DFT results

mBJ predicts that YSc4GaN6 (space group Cm) (+0.5% biaxial strain in the (100) plane) has a computed band-gap energy of 1.45 eV. MS2 gives eta-Fe2C (without spin polarization) a computed band-gap energy of 0.00 eV. WC gives CdZnS2 (space group P3m1) a computed band-gap energy of 1.29 eV. In experiments on AlH3 (R-3c) at ambient pressure, the optical gap is 3.72 eV (powder, UV-vis diffuse reflectance absorption edge). DFT-PBE gives α-alane (AlH3) (under 1.5 GPa) a computed band-gap energy of 2.50 eV. Measurements on unstrained Ru2Si3 (high-temperature, P-4c2) find a band gap of 0.44 eV (thermal gap). HSE06@PBE gives tetragonal Ru2Si3 ((001) biaxial strain, ε = -0.75%) a computed band-gap energy of 0.85 eV. In experiments on GeS (Pnma), the band gap is 1.59 eV (single crystal, room-temperature absorption). HSE06@PBE predicts that GeS (space group Cmcm) has a computed band-gap energy of 0.86 eV. When InN (phase not stated) is measured, the band gap is 0.7 eV (298 K, low doping, approximate). DFT (LDA) gives B1 InN (cell parameters taken from ScN) a computed band-gap energy of 1.11 eV. GW (G0W0@PBEsol) gives Pb2ZrTiO6 (space group P4mm) (+1.5% uniaxial strain along [100]) a computed band-gap energy of 2.87 eV. DFT-PBE predicts that MgZrBi2 (space group R-3m) (+1% axial strain in the [0001] direction) has a computed band-gap energy of 0.00 eV. PBE+D3(BJ) predicts that HfSeTe (space group Cm) (ordering with Cm symmetry, 54% of pairs unlike) has a computed band-gap energy of 0.00 eV. As measured, Nb3Pt (A15, Pm-3n) at ambient pressure has a band gap of 0 eV (a metal, no gap). WC predicts that A15 Nb3Pt (space group Pm-3n) (under 8 GPa) has a computed band-gap energy of 0.00 eV. Experiment gives GaP (P63mc) a band gap of 2.19 eV (nanostructure, film, 10 K, photoluminescence excitation). BLYP+D3 gives wurtzite GaP (space group P6_3mc) a computed band-gap energy of 1.28 eV. HSE06@PBE gives BaMg2P2 (space group P-3m1) ((0001) biaxial strain, ε = +1.5%) a computed band-gap energy of 1.80 eV. When GaAs (F-43m) is measured, the band gap is 1.43 eV (bulk). GW (G0W0@PBE) predicts that GaAs has a computed band-gap energy of 1.31 eV. PBE+D3(BJ) predicts that GeF2 (space group Pnma) ((001) biaxial strain, ε = -1.5%) has a computed band-gap energy of 4.16 eV. r2SCAN+rVV10 gives GaSbCl (space group P-3m1) a computed band-gap energy of 0.00 eV. Experiment gives unstrained PbS (Fm-3m) a band gap of 0.41 eV (powder, diffuse reflectance). GW (G0W0@PBE) gives galena (PbS) (space group Fm-3m) ((001) biaxial strain, ε = +1.5%) a computed band-gap energy of 0.89 eV. DFT-PBE predicts that HfMoTiN3 (space group Imm2) (biaxially strained by +3% in the (001) plane, cell otherwise fixed) has a computed band-gap energy of 0.00 eV. DFT-PBEsol predicts that Sr2Mn2O5 (space group Pbam) ((010) biaxial strain, ε = +0.75%) (remark: not the ground state) has a computed band-gap energy of 0.00 eV. DFT-HSE06 gives VO4 (space group C2/c) a computed band-gap energy of 2.29 eV. In experiments on Ba2ZrTiO6 (alloy, Pm-3m), the band gap is 3.3 eV (diffuse reflectance). PBEsol+U predicts that Ba2ZrTiO6 (space group P4mm) (remark: doubtful: the cell may not be fully relaxed) has a computed band-gap energy of 2.28 eV. HSE06@PBE predicts that SnGe3Se4 (space group Pm) ((001) biaxial strain, ε = -0.75%) has a computed band-gap energy of 0.81 eV. WC predicts that BaGaGeH (space group P3m1) (remark: doubtful: the gap is so narrow that the bands may be crossed or inverted) has a computed band-gap energy of 0.08 eV. DFT-PBE gives In2NAs (space group Pmn2_1) (cell parameters taken from In2NSb) a computed band-gap energy of 0.00 eV.